r2SCAN predicts that rock salt TaC (+0.8% (001) biaxial strain) has a density ρ of 14.18 g/cm3, an average nearest-neighbour interatomic distance of 2.229 Å, a shortest bond length from C to its first coordination sphere of 2.229 Å, a longest C bond length in the first coordination shell of 2.252 Å and a strain perpendicular to the (001) plane of -0.230 %. In the lab, unstrained TaC (fcc, Fm-3m) shows a density of 14.5 g/cm³. r2SCAN predicts that Hf3 Sn1 (No. 221) has a density ρ of 12.66 g/cm3, an average nearest-neighbour interatomic distance of 3.119 Å, an a-axis length of 4.411 Å and a ⟨dNN⟩ (Hf site, 12-fold coordination) of 3.119 Å. r2SCAN predicts that Mn3 O8 Se1 (No. 3) (remark: not the ground state) has a density ρ of 5.293 g/cm3, an average nearest-neighbour interatomic distance of 1.874 Å, an a-axis length of 4.436 Å, a unit-cell parameter b of 5.356 Å, a c-axis lattice parameter of 4.911 Å and a ∠(a, c) of the conventional cell of 91.36 °. r2SCAN+rVV10 gives C1 Se2 (No. 205) a density ρ of 5.467 g/cm3, an average nearest-neighbour interatomic distance of 2.406 Å, an a-axis length of 5.911 Å and a closest interatomic contact involving carbon of 2.468 Å. PBEsol predicts that Au1 Ni1 Pd2 (No. 156) has a density ρ of 13.58 g/cm3, an average nearest-neighbour interatomic distance of 2.622 Å, an a-axis length of 2.752 Å, a c-axis lattice parameter of 8.732 Å and an average first-shell bond length around the Pd site of 2.730 Å. r2SCAN predicts that O4 Rb3 Rh1 (No. 139) has a density ρ of 4.479 g/cm3, an average nearest-neighbour interatomic distance of 2.252 Å, an a-axis length of 6.547 Å, a c-axis lattice parameter of 7.323 Å and an average first-shell bond length around the Rb site of 2.945 Å. r2SCAN+rVV10 predicts that Ge3C2 (I-4m2) (at 2 GPa) has a density ρ of 5.696 g/cm3, an average nearest-neighbour interatomic distance of 2.000 Å, a shortest bond length from C to its first coordination sphere of 1.634 Å, a longest C bond length in the first coordination shell of 1.883 Å and a dilatation ΔV/V of -6.769 %. PBEsol predicts that Ce2CN2O2 (P-3m1) has a density ρ of 5.469 g/cm3, an average nearest-neighbour interatomic distance of 1.852 Å, an a-axis length of 3.868 Å, a c-axis lattice parameter of 8.254 Å and a ⟨dNN⟩ (Ce site, 7-fold coordination) of 2.459 Å. When it is measured, a = 3.947, c = 8.358 Å (powder X-ray diffraction). HSE06 gives Mo1 Se4 Sr1 (No. 141) a density ρ of 4.129 g/cm3, an average nearest-neighbour interatomic distance of 2.443 Å, an a-axis length of 10.10 Å, a c-axis lattice parameter of 7.882 Å and an average first-shell bond length around the Se site of 2.295 Å. PBEsol predicts that Co1 Mg1 Ni3 O8 (No. 166) has a density ρ of 4.941 g/cm3, an average nearest-neighbour interatomic distance of 1.897 Å, an a-axis length of 5.578 Å, a c-axis lattice parameter of 14.49 Å and a ⟨dNN⟩ (Mg site, 6-fold coordination) of 2.137 Å. PBEsol gives In2SnGeTe4 (P-1) (P-1 order) a density ρ of 6.720 g/cm3, an average nearest-neighbour interatomic distance of 3.019 Å, an a-axis length of 8.640 Å, a unit-cell parameter b of 8.671 Å and a c-axis lattice parameter of 11.45 Å. r2SCAN predicts that In7GaP5Sb3 (R3m) has a density ρ of 5.100 g/cm3, an average nearest-neighbour interatomic distance of 2.572 Å, an a-axis length of 4.307 Å, a c-axis lattice parameter of 84.75 Å and a ⟨dNN⟩ (P site, 4-fold coordination) of 2.587 Å. r2SCAN+D3(BJ) gives Br1 Lu1 O1 (No. 59) a density ρ of 6.656 g/cm3, an average nearest-neighbour interatomic distance of 2.372 Å, an a-axis length of 3.723 Å, a unit-cell parameter b of 4.084 Å, a c-axis lattice parameter of 8.888 Å and a ⟨dNN⟩ (Lu site, 4-fold coordination) of 2.212 Å. PBEsol predicts that Ir7 Ni2 Rh1 (No. 156) has a density ρ of 19.38 g/cm3, an average nearest-neighbour interatomic distance of 2.621 Å, an a-axis length of 2.697 Å, a c-axis lattice parameter of 21.29 Å and a ⟨dNN⟩ (Ir site, 12-fold coordination) of 2.676 Å. rVV10 gives C₅H₅NSe₃ (No. 2) a density ρ of 2.801 g/cm3, an average nearest-neighbour interatomic distance of 1.341 Å, an a-axis length of 3.958 Å, a unit-cell parameter b of 6.737 Å, a c-axis lattice parameter of 14.62 Å and an average first-shell bond length around the Se site of 1.767 Å. PBEsol predicts that O12 Re1 U3 (No. 229) (+0.75% (110) biaxial strain) has a density ρ of 6.771 g/cm3, an average nearest-neighbour interatomic distance of 1.968 Å, a shortest bond length from Re to its first coordination sphere of 1.882 Å, a longest Re bond length in the first coordination shell of 1.906 Å and a strain perpendicular to the (110) plane of -0.771 %. PBEsol predicts that Si3Sb4 (C2/m) (at 7.5 GPa) has a density ρ of 6.720 g/cm3, an average nearest-neighbour interatomic distance of 2.628 Å and an average first-shell bond length around the Si site of 2.941 Å. r2SCAN gives Ge4 Nb3 Ru4 (No. 71) a density ρ of 9.403 g/cm3, an average nearest-neighbour interatomic distance of 2.502 Å, an a-axis length of 3.883 Å, a unit-cell parameter b of 6.844 Å, a c-axis lattice parameter of 12.94 Å and a ⟨dNN⟩ (Ru site, 10-fold coordination) of 2.693 Å. r2SCAN+D3(BJ) gives C₈H₆N₂O₂Se₄ (No. 2) a density ρ of 2.763 g/cm3, an average nearest-neighbour interatomic distance of 1.320 Å, an a-axis length of 4.691 Å, a unit-cell parameter b of 6.007 Å, a c-axis lattice parameter of 10.58 Å and an average first-shell bond length around the Se site of 1.853 Å. HSE06 gives As1 Au3 Bi1 Na2 Rb1 (No. 160) a density ρ of 7.731 g/cm3, an average nearest-neighbour interatomic distance of 2.893 Å, an a-axis length of 5.961 Å, a c-axis lattice parameter of 21.07 Å and a ⟨dNN⟩ (As site, 3-fold coordination) of 2.518 Å. HSE06 gives B1 Cd1 H5 (No. 15) a density ρ of 2.903 g/cm3, an average nearest-neighbour interatomic distance of 1.402 Å, an a-axis length of 6.759 Å, a unit-cell parameter b of 7.384 Å, a c-axis lattice parameter of 6.664 Å and a ∠(a, c) of the conventional cell of 118.1 °. r2SCAN predicts that Co4 Rh3 Ti1 (No. 25) (remark: doubtful) has a density ρ of 9.724 g/cm3, an average nearest-neighbour interatomic distance of 2.534 Å, an a-axis length of 2.745 Å, a unit-cell parameter b of 4.193 Å, a c-axis lattice parameter of 8.787 Å and a ⟨dNN⟩ (Ti site, 12-fold coordination) of 2.646 Å. r2SCAN gives Br2 P1 Pb4 Sb1 (No. 10) a density ρ of 7.429 g/cm3, an average nearest-neighbour interatomic distance of 3.053 Å, an a-axis length of 7.665 Å, a unit-cell parameter b of 4.437 Å, a c-axis lattice parameter of 7.935 Å and a ∠(a, c) of the conventional cell of 109.0 °. r2SCAN gives Ag1 As2 Sc3 Te2 (No. 115) a density ρ of 4.665 g/cm3, an average nearest-neighbour interatomic distance of 2.697 Å, an a-axis length of 4.852 Å, a c-axis lattice parameter of 9.796 Å and a ⟨dNN⟩ (Sc site, 4-fold coordination) of 2.688 Å.